2H-tin disulfide (space group P-3m1, No. 164) by OFR2 (remark: without LO-TO splitting) → top optical phonon 341 cm⁻¹ [experiment: highest zone-centre phonon 339 cm⁻¹ (single crystal, room-temperature far-infrared reflectivity)]
rocksalt magnesium sulfide by HSE06+D3 (remark: without LO-TO splitting) → top optical phonon 267 cm⁻¹ [experiment: highest zone-centre phonon 240 cm⁻¹ (infrared spectroscopy)]
zinc-blende AlP (space group F-43m) by r2SCAN+rVV10 (remark: without LO-TO splitting) → top optical phonon 442 cm⁻¹ [experiment: zone-centre TO phonon 439.4 cm⁻¹ (zincblende, single crystal)]
β-silicon carbide by DFT-PBE (remark: without LO-TO splitting) → top optical phonon 775 cm⁻¹ [experiment: highest zone-centre phonon 797.5 cm⁻¹ (3C (zinc blende), 292 K, FTIR reflectance)]